compound; symmetry; system; functional; remark; result; measured
InAl5N6; Cm; B substituting for Al (site 4 of 5), 1 in 10; DFT (PBEsol); -; "unit-cell edge length a 16.41 angstrom; b-axis lattice constant 3.132 angstrom; c-axis length 5.044 angstrom; avg. dopant–NN distance (4 neighbors) 1.703 angstrom; volume change per atom -3.660 %"; -
ordered In0.5Ga0.5N; P-4m2; mercury-on-gallium substitution, 1 in 8; DFT (PBEsol); -; "unit-cell edge length a 3.377 angstrom; c-axis length 4.781 angstrom; avg. dopant–NN distance (4 neighbors) 2.266 angstrom; volume change per atom 2.461 %"; -
2H-LaBr2; P63/mmc; Sc substituting for La, 1 in 8; PBE+D3(BJ); -; "unit-cell edge length a 4.026 angstrom; c-axis length 13.63 angstrom; avg. dopant–NN distance (6 neighbors) 2.782 angstrom; volume change per atom -2.707 %"; -
ordered In0.25Ga0.25Al0.5Sb; Cm; -; DFT (PBEsol); -; "unit-cell edge length a 14.61 angstrom; b-axis lattice constant 4.414 angstrom; c-axis length 7.648 angstrom; theoretical density 4.961 g/cm^3; average nearest-neighbor distance 2.672 angstrom; angle between the a and c axes of the conventional cell 100.0 deg"; -
arsenic trisulfide (As2S3); C2/m; tin-on-arsenic substitution (6-fold site), 1 in 12; PBE+D3(BJ); -; "unit-cell edge length a 12.82 angstrom; b-axis lattice constant 3.598 angstrom; c-axis length 9.017 angstrom; avg. dopant–NN distance (6 neighbors) 2.662 angstrom; volume change per atom 1.074 %"; -
tetragonal perovskite lead titanate; -; bismuth-on-titanium substitution, 25% Bi; DFT (PBEsol); -; "unit-cell edge length a 3.892 angstrom; c-axis length 4.673 angstrom; avg. dopant–NN distance (5 neighbors) 2.158 angstrom; volume change per atom 12.49 %"; -
SnCuO2; P4mm; indium-on-copper substitution, 1 in 8; PBE+D3(BJ); -; "unit-cell edge length a 3.850 angstrom; c-axis length 4.237 angstrom; avg. dopant–NN distance (4 neighbors) 2.219 angstrom; volume change per atom 4.363 %"; -
ordered PbZr0.5Ti0.5O3; I4mm; bromine-on-oxygen substitution (site 2 of 3), 1 in 18; DFT (PBEsol); -; "unit-cell edge length a 5.649 angstrom; c-axis length 9.292 angstrom; volume change per atom 11.22 %"; -
Si4C3Ge; Amm2; P substituting for Ge, 1 in 4; DFT (r2SCAN); -; "unit-cell edge length a 3.248 angstrom; b-axis lattice constant 6.607 angstrom; c-axis length 9.313 angstrom; avg. dopant–NN distance (4 neighbors) 2.163 angstrom; volume change per atom -0.848 %"; -
ordered Ge1.5Si1.5N4; P-6; -; DFT (PBEsol); -; "unit-cell edge length a 7.834 angstrom; c-axis length 2.994 angstrom"; -
tetragonal tungsten disilicide; I4/mmm; arsenic-on-silicon substitution, 1 in 18; DFT (LDA); -; "unit-cell edge length a 3.196 angstrom; c-axis length 7.804 angstrom; avg. dopant–NN distance (10 neighbors) 2.632 angstrom; volume change per atom 0.886 %"; -
Mo2S2SeTe; P3m1; Sb substituting for Mo (site 4 of 4), 1 in 12; r²SCAN+rVV10; -; "unit-cell edge length a 3.356 angstrom; c-axis length 25.75 angstrom; avg. dopant–NN distance (6 neighbors) 2.627 angstrom; volume change per atom 2.514 %"; -
titanium monoselenide (TiSe); Pnma; -; DFT (PBEsol); -; "unit-cell edge length a 6.397 angstrom; b-axis lattice constant 3.410 angstrom; c-axis length 6.174 angstrom; theoretical density 6.256 g/cm^3; average nearest-neighbor distance 2.511 angstrom; closest atom–atom distance 2.511 angstrom"; a = 6.462, b = 3.494, c = 6.222 Å (X-ray diffraction, on the paper's own axes)
wurtzite boron phosphide; -; gallium-on-boron substitution, 1 in 18; DFT (PBE); -; "unit-cell edge length a 3.236 angstrom; c-axis length 5.367 angstrom; avg. dopant–NN distance (4 neighbors) 2.221 angstrom; volume change per atom 3.623 %"; -
titanium aluminide (TiAl); Pmmm; cadmium-on-aluminum substitution (next to 7 Al and 5 Ti), 1 in 12; DFT (PBEsol); -; "unit-cell edge length a 3.038 angstrom; b-axis lattice constant 3.798 angstrom; c-axis length 8.564 angstrom; avg. dopant–NN distance (12 neighbors) 2.902 angstrom; volume change per atom 1.151 %"; -
GeS; R3m; Sb substituting for Ge, 12.5% Sb; DFT (PBEsol); -; "unit-cell edge length a 3.735 angstrom; c-axis length 9.820 angstrom; avg. dopant–NN distance (6 neighbors) 2.765 angstrom; volume change per atom 2.920 %"; -
Sn2CuAgNi4; P4/mmm; -; DFT (PBE); doubtful; "unit-cell edge length a 4.221 angstrom; c-axis length 6.357 angstrom"; -
ordered Ba0.5Sr0.5TiO3; Amm2; nickel-on-titanium substitution, 1 in 8; DFT (r2SCAN); -; "unit-cell edge length a 3.931 angstrom; b-axis lattice constant 7.897 angstrom; c-axis length 7.903 angstrom; avg. dopant–NN distance (6 neighbors) 1.928 angstrom; volume change per atom -1.490 %"; -
β-antimony telluride; -; cadmium-on-antimony substitution (site 2 of 2), 1 in 12; DFT (PBEsol); doubtful: the k-mesh, or the interpolation on it, may be too coarse; "unit-cell edge length a 7.571 angstrom; b-axis lattice constant 22.18 angstrom; c-axis length 4.378 angstrom"; -
FeCo; C2/m; -; DFT (PBE); -; "unit-cell edge length a 9.017 angstrom; b-axis lattice constant 2.827 angstrom; c-axis length 8.070 angstrom; angle between the a and c axes of the conventional cell 117.0 deg"; -
zinc-blende ZnSe; F-43m; -; DFT (PBEsol); -; "unit-cell edge length a 5.638 angstrom; theoretical density 5.350 g/cm^3; average nearest-neighbor distance 2.441 angstrom; closest atom–atom distance 2.441 angstrom"; a = 5.669 Å (300 K), density = 5.26 g/cm³ (theoretical density)
ScInO3; R3c; cerium-on-indium substitution, 1 in 8; DFT (PBE); -; "unit-cell edge length a 5.503 angstrom; c-axis length 14.59 angstrom; avg. dopant–NN distance (6 neighbors) 2.355 angstrom; volume change per atom 1.433 %"; -
AlFeBi2O6; R3; cadmium-on-bismuth substitution (site 1 of 2), 1 in 8; DFT (PBEsol); not the ground state; "unit-cell edge length a 5.440 angstrom; c-axis length 13.40 angstrom; avg. dopant–NN distance (6 neighbors) 2.391 angstrom; volume change per atom -2.395 %"; -
ZrTaC2; P4/mmm; -; DFT (PBEsol); -; "unit-cell edge length a 3.218 angstrom; c-axis length 4.538 angstrom"; -
Si6Ge5Sn; P3m1; boron-on-silicon substitution (site 3 of 6), 1 in 18; DFT (PBEsol); -; "unit-cell edge length a 3.923 angstrom; c-axis length 19.47 angstrom; avg. dopant–NN distance (4 neighbors) 2.120 angstrom; volume change per atom -2.353 %"; -
NbTiN2; Pmm2; carbon-on-nitrogen substitution (next to 4 Nb and 2 Ti), 6.25% C; DFT (PBE); -; "unit-cell edge length a 2.792 angstrom; b-axis lattice constant 2.938 angstrom; c-axis length 5.091 angstrom; avg. dopant–NN distance (6 neighbors) 2.209 angstrom; volume change per atom 0.463 %"; -
β-silicon nitride; -; carbon-on-nitrogen substitution (site 2 of 2), 12.5% C; DFT (PBEsol); -; "unit-cell edge length a 7.705 angstrom; c-axis length 2.949 angstrom; avg. dopant–NN distance (3 neighbors) 1.799 angstrom; volume change per atom 2.654 %"; -
AgIn; Pm; Cd substituting for Ag (next to 6 Ag and 6 In), 20% Cd; DFT (r2SCAN); -; "unit-cell edge length a 6.287 angstrom; b-axis lattice constant 4.542 angstrom; c-axis length 8.422 angstrom; avg. dopant–NN distance (12 neighbors) 3.154 angstrom; volume change per atom 4.145 %"; -
AlGaNAs; Pm; sulfur-on-arsenic substitution (next to 3 Al and 1 Ga), 12.5% S; DFT (PBEsol); -; "unit-cell edge length a 5.761 angstrom; b-axis lattice constant 3.571 angstrom; c-axis length 6.186 angstrom; avg. dopant–NN distance (4 neighbors) 2.418 angstrom; volume change per atom -0.280 %"; -
Bi2Sb2Se3Te3; -; sheet; DFT (PBEsol); -; "unit-cell edge length a 4.166 angstrom; b-axis lattice constant 7.227 angstrom; vertical distance between the top and bottom atoms 7.403 angstrom"; -
NbTi3N4; Cmmm; carbon-on-nitrogen substitution (next to 1 Nb and 5 Ti), 6.25% C; DFT (r2SCAN); -; "unit-cell edge length a 6.086 angstrom; b-axis lattice constant 8.581 angstrom; c-axis length 3.028 angstrom; avg. dopant–NN distance (6 neighbors) 2.119 angstrom; volume change per atom 0.385 %"; -
NaGeSiN3; Cm; -; DFT (PBE); -; "unit-cell edge length a 5.693 angstrom; b-axis lattice constant 9.741 angstrom; c-axis length 5.052 angstrom; theoretical density 3.929 g/cm^3; average nearest-neighbor distance 1.866 angstrom; angle between the a and c axes of the conventional cell 90.18 deg"; -